Computed values

Ti4O5 (space group I4/m), +2% biaxial strain in the (100) plane; PBEsol; near-Fermi-level density of states (DOS, window half-width ≈ 0.2 eV): 0.462 states/eV per atom; strain energy E_s: 11.28 meV per atom; mean in-plane stress (negative in compression): 8.778 GPa
YB6 (space group Pm-3m), uniaxial [111] strain of +1%; HSE06; near-Fermi-level density of states (DOS, window half-width ≈ 0.2 eV): 0.105 states/eV per atom
Zn4Au5Ge (space group P4/mmm), at 4 gigapascals; rev-vdW-DF2; near-Fermi-level density of states (DOS, window half-width ≈ 0.2 eV): 0.228 states/eV per atom
PdAu5Ag4 (space group P2/m); optB88-vdW; near-Fermi-level density of states (DOS, window half-width ≈ 0.2 eV): 0.297 states/eV per atom
Ga2As2Se3Te3 (space group P2/m), uniaxial [010] strain of +1%; HSE06; near-Fermi-level density of states (DOS, window half-width ≈ 0.2 eV): 0.218 states/eV per atom
Ce2O2Cl5 (space group Cmmm); HSE03; near-Fermi-level density of states (DOS, window half-width ≈ 0.2 eV): 0.539 states/eV per atom
HfO (space group P-62m), -3% uniaxial strain along [11-20]; PBEsol; near-Fermi-level density of states (DOS, window half-width ≈ 0.2 eV): 0.023 states/eV per atom; strain energy E_s: 11.26 meV per atom; uniaxial tensile stress (negative in compression): -9.833 GPa
FeNi3 (space group Pmmn), biaxially strained by -2% in the (001) plane; GAM; near-Fermi-level density of states (DOS, window half-width ≈ 0.2 eV): 0.814 states/eV per atom; near-E_F spin polarization: -65.06 %; largest local magnetic moment (spin contribution): 2.929 μ_B; vs experiment: unstrained FeNi3 (Pm-3m): ordered moment = 3 μB (for Fe, ordered alloy, approximate value, neutron scattering)
ordered In0.5Ga0.5Sb (space group P4/mmm); LDA (VWN); near-Fermi-level density of states (DOS, window half-width ≈ 0.2 eV): 0.585 states/eV per atom; mean magnitude of the group velocity on the Fermi surface: 8.753 10⁵ m/s
Hf3B2N (space group P-3m1); AM05; near-Fermi-level density of states (DOS, window half-width ≈ 0.2 eV): 0.267 states/eV per atom
Au5Cr3 (space group Cmmm), at 2 gigapascals; r2SCAN (remark: not the ground state); near-Fermi-level density of states (DOS, window half-width ≈ 0.2 eV): 0.462 states/eV per atom; near-E_F spin polarization: 31.31 %; largest local magnetic moment (spin contribution): 3.914 μ_B
Ta3HfC3Si (space group R3m); HSE06; near-Fermi-level density of states (DOS, window half-width ≈ 0.2 eV): 0.389 states/eV per atom
kotulskite (PdTe), [1-100], [0001] shear strain component = +2.25%; PBEsol+SOC; near-Fermi-level density of states (DOS, window half-width ≈ 0.2 eV): 0.500 states/eV per atom; mean magnitude of the group velocity on the Fermi surface: 5.563 10⁵ m/s
CoCu3Al3 (space group R3m); HISS; near-Fermi-level density of states (DOS, window half-width ≈ 0.2 eV): 0.211 states/eV per atom; near-E_F spin polarization: -1.57 %; largest local magnetic moment (spin contribution): 1.868 μ_B
Ru8Mo (space group I4/mmm); BEEF-vdW; near-Fermi-level density of states (DOS, window half-width ≈ 0.2 eV): 1.177 states/eV per atom
NpP (space group P63/mmc); r2SCAN (remark: doubtful: it relaxed to a cell whose proportions differ from the given one's by over 8%); near-Fermi-level density of states (DOS, window half-width ≈ 0.2 eV): 0.321 states/eV per atom; mean magnitude of the group velocity on the Fermi surface: 1.487 10⁵ m/s; near-E_F spin polarization: 99.15 %; largest local magnetic moment (spin contribution): 3.899 μ_B; vs experiment: NpP (Fm-3m): ordered moment = 2.2 μB (for Np)
Co2Au2In3Sb3 (space group P3m1); PBEsol; near-Fermi-level density of states (DOS, window half-width ≈ 0.2 eV): 0.565 states/eV per atom; Hill-averaged shear modulus G_H: 26.23 GPa; E_Hill: 72.03 GPa; C11: 128.9 GPa; C12: 88.01 GPa; C13: 73.14 GPa
CoMoTiZr (space group P4mm); TASK; near-Fermi-level density of states (DOS, window half-width ≈ 0.2 eV): 0.732 states/eV per atom; mean magnitude of the group velocity on the Fermi surface: 3.887 10⁵ m/s; near-E_F spin polarization: -6.18 %; largest local magnetic moment (spin contribution): 1.257 μ_B
Ta4IrRhCo2 (space group Amm2); HSE06; near-Fermi-level density of states (DOS, window half-width ≈ 0.2 eV): 0.588 states/eV per atom
Sc3Sn (space group Pm-3m); HSEsol; near-Fermi-level density of states (DOS, window half-width ≈ 0.2 eV): 1.691 states/eV per atom; mean magnitude of the group velocity on the Fermi surface: 2.532 10⁵ m/s; Hill-averaged shear modulus G_H: 13.65 GPa; E_Hill: 38.59 GPa; C11: 74.98 GPa; C12: 74.19 GPa
Pt2Se3 (space group R-3m); HSE06; near-Fermi-level density of states (DOS, window half-width ≈ 0.2 eV): 0.402 states/eV per atom
Mn6SiGeC2 (space group I-42m), biaxially strained by +2% in the (001) plane; HSE06 (remark: doubtful: it relaxed to a cell whose proportions differ from the given one's by over 8%); near-Fermi-level density of states (DOS, window half-width ≈ 0.2 eV): 0.329 states/eV per atom; near-E_F spin polarization: -35.15 %; largest local magnetic moment (spin contribution): 3.904 μ_B; strain energy E_s: 7.647 meV per atom; mean in-plane stress (negative in compression): 4.212 GPa
PbTh (space group R-3m); PBEsol (remark: doubtful); near-Fermi-level density of states (DOS, window half-width ≈ 0.2 eV): 0.819 states/eV per atom; mean magnitude of the group velocity on the Fermi surface: 5.023 10⁵ m/s
Zn5Ag (space group Cmmm), biaxially strained by +1.2% in the (001) plane; vdW-DF-cx; near-Fermi-level density of states (DOS, window half-width ≈ 0.2 eV): 0.281 states/eV per atom
W3Ta5 (space group R32), uniaxially strained by +2% along [0001], zero transverse strain; r2SCAN; near-Fermi-level density of states (DOS, window half-width ≈ 0.2 eV): 1.030 states/eV per atom
ordered Zr0.5Ti0.5Se2 (space group P2/m), biaxially strained by -3% in the (001) plane; vdW-DF-cx; near-Fermi-level density of states (DOS, window half-width ≈ 0.2 eV): 0.221 states/eV per atom
MoWNbSe6 (space group Cm), at 3 gigapascals; optB86b-vdW; near-Fermi-level density of states (DOS, window half-width ≈ 0.2 eV): 0.398 states/eV per atom
TbPtC2 (space group Amm2), +2% uniaxial strain along [100], other dimensions held; PBEsol; near-Fermi-level density of states (DOS, window half-width ≈ 0.2 eV): 1.931 states/eV per atom; mean magnitude of the group velocity on the Fermi surface: 0.671 10⁵ m/s; near-E_F spin polarization: -89.79 %; largest local magnetic moment (spin contribution): 5.739 μ_B; strain energy E_s: 2.885 meV per atom; uniaxial tensile stress (negative in compression): 3.181 GPa
Pt8V (space group I4/mmm); r2SCAN; near-Fermi-level density of states (DOS, window half-width ≈ 0.2 eV): 0.994 states/eV per atom
ordered CdS0.4Se0.6 (space group I4/mmm), uniaxial [001] strain of -1.2%; PBEsol; near-Fermi-level density of states (DOS, window half-width ≈ 0.2 eV): 0.239 states/eV per atom; strain energy E_s: 1.255 meV per atom; uniaxial tensile stress (negative in compression): -1.377 GPa
Pd2B (space group Pnnm), uniaxial [010] strain of -2.4%; SCAN+rVV10; near-Fermi-level density of states (DOS, window half-width ≈ 0.2 eV): 0.265 states/eV per atom
La2Ni4P3 (space group I-4m2); r2SCAN; near-Fermi-level density of states (DOS, window half-width ≈ 0.2 eV): 0.284 states/eV per atom; Hill-averaged shear modulus G_H: 65.93 GPa; E_Hill: 169.9 GPa; C11: 232.2 GPa; C12: 81.14 GPa; C13: 87.11 GPa